First-principles data

Calculations on nitrogen (N) (P6_3/mmc) (at 1 GPa) with r2SCAN+D3(BJ) yield a calculated band-gap energy of 7.31 eV. Experiment gives N2 (Pa-3) an optical gap of 8.5 eV (film, 6 K, VUV absorption).

With SCAN, we obtain for NaMoCl6 (R-3) (uniaxial [0001] strain of +3%) a net magnetic moment μ of 0.12 μ_B/atom.